optB86b-vdW run on tetragonal BaMgAu₂Sn (I4̄m2) finished: electronic DOS in a window of about ±0.2 eV centered on the Fermi energy = 0.551 states/eV per atom
GGA-PBEsol run on tetragonal Zn₃IrAu₂ (P4/mmm) finished: electronic DOS in a window of about ±0.2 eV centered on the Fermi energy = 0.249 states/eV per atom
HSE06 run on PbRhCl6 (R-3m) finished: electronic DOS in a window of about ±0.2 eV centered on the Fermi energy = 0.364 states/eV per atom
TASK run on rhombohedral ordered ZnSe₀.₅Te₀.₅ (R3̄m) finished: electronic DOS in a window of about ±0.2 eV centered on the Fermi energy = 0.202 states/eV per atom, mean Fermi speed = 5.801 10⁵ m/s
HSE06 run on orthorhombic Sc₃GeSe₂ (Immm), ε_[100] = +1.5%, uniaxial finished: electronic DOS in a window of about ±0.2 eV centered on the Fermi energy = 0.255 states/eV per atom, E_strain = 1.777 meV per atom, tension-positive uniaxial stress = 1.863 GPa
HSEsol run on monoclinic SbTe₅ (P2/m), under biaxial strain of +2% in the (001) plane (remark: doubtful: the k-mesh, or the interpolation on it, may be too coarse) finished: electronic DOS in a window of about ±0.2 eV centered on the Fermi energy = 0.329 states/eV per atom
r²SCAN-L run on trigonal ZrTi₂Se₆ (P3̄m1) finished: electronic DOS in a window of about ±0.2 eV centered on the Fermi energy = 0.180 states/eV per atom
BEEF-vdW run on triclinic ordered AuPSe₁.₅S₀.₅ (P1) finished: electronic DOS in a window of about ±0.2 eV centered on the Fermi energy = 0.176 states/eV per atom
LDA+SOC run on Al2Si (P4/nmm), on the lattice of Mg2Si finished: electronic DOS in a window of about ±0.2 eV centered on the Fermi energy = 0.521 states/eV per atom
r²SCAN run on monoclinic SnPbSi₂CGe₃ (Cm) finished: electronic DOS in a window of about ±0.2 eV centered on the Fermi energy = 0.071 states/eV per atom
rev-vdW-DF2 run on rhombohedral ordered In₀.₂Ga₀.₈As₀.₄Sb₀.₆ (R3m) finished: electronic DOS in a window of about ±0.2 eV centered on the Fermi energy = 0.032 states/eV per atom
HSE06 run on trigonal MgLaNi₂P₂ (P3̄m1) finished: electronic DOS in a window of about ±0.2 eV centered on the Fermi energy = 0.329 states/eV per atom
MN15-L run on orthorhombic IrPt₂Ag (Pmmm), using the IrPt₂Cu cell parameters finished: electronic DOS in a window of about ±0.2 eV centered on the Fermi energy = 0.942 states/eV per atom, mean Fermi speed = 3.179 10⁵ m/s
r²SCAN run on trigonal CaNi₂As₂ (P3̄m1) finished: electronic DOS in a window of about ±0.2 eV centered on the Fermi energy = 0.583 states/eV per atom, free-carrier plasma energy averaged over all directions = 4.755 eV, Drude ħω_p (ab-plane component) = 5.282 eV, intraband plasma frequency ωp (E ∥ c) = 3.467 eV, orientation-averaged ρλ product = 11.93 10⁻¹⁶ Ω m², (ρλ)_ab = 9.717 10⁻¹⁶ Ω m²; vs experiment: CaNi2As2 (I4/mmm): plasma energy 4.34 eV (single crystal, in the basal plane, 300 K, ab-plane reflectance)
r²SCAN+rVV10 run on trigonal V₂PtS₄Se₂ (P3m1) finished: electronic DOS in a window of about ±0.2 eV centered on the Fermi energy = 0.407 states/eV per atom, spin polarization around the Fermi energy = 78.30 %, largest on-site spin moment = 1.325 μ_B
HSE06 run on tetragonal Sc₂HfCu (P4/mmm), ε_[001] = -0.5%, uniaxial finished: electronic DOS in a window of about ±0.2 eV centered on the Fermi energy = 0.892 states/eV per atom, mean Fermi speed = 2.990 10⁵ m/s, E_strain = 0.117 meV per atom, tension-positive uniaxial stress = -0.525 GPa
r²SCAN run on tetragonal V₂Sn (I4/mmm), at 6 GPa finished: electronic DOS in a window of about ±0.2 eV centered on the Fermi energy = 0.623 states/eV per atom, mean Fermi speed = 3.427 10⁵ m/s
HSE06 run on tetragonal Nb₃Mo₂Ru (P4/mmm) finished: electronic DOS in a window of about ±0.2 eV centered on the Fermi energy = 0.550 states/eV per atom
WC run on cubic TiTaW₂ (F4̄3m) finished: electronic DOS in a window of about ±0.2 eV centered on the Fermi energy = 1.136 states/eV per atom, mean Fermi speed = 5.193 10⁵ m/s
r²SCAN+D3(BJ) run on monoclinic Ca₂Ga₃Zn (Cm) finished: electronic DOS in a window of about ±0.2 eV centered on the Fermi energy = 0.297 states/eV per atom
WC run on tetragonal LaPt₂Si₂ (I4/mmm) finished: electronic DOS in a window of about ±0.2 eV centered on the Fermi energy = 0.603 states/eV per atom
r²SCAN run on trigonal SrAl₂H₂ (P3̄m1) finished: electronic DOS in a window of about ±0.2 eV centered on the Fermi energy = 0.049 states/eV per atom
HSE06 run on hexagonal Zr₂Zn (P6₃/mmc) finished: electronic DOS in a window of about ±0.2 eV centered on the Fermi energy = 1.004 states/eV per atom
r²SCAN run on orthorhombic AlBAsSb (Pmm2), ε_[001] = +1.5%, uniaxial finished: electronic DOS in a window of about ±0.2 eV centered on the Fermi energy = 0.042 states/eV per atom, E_strain = 1.934 meV per atom, tension-positive uniaxial stress = 1.994 GPa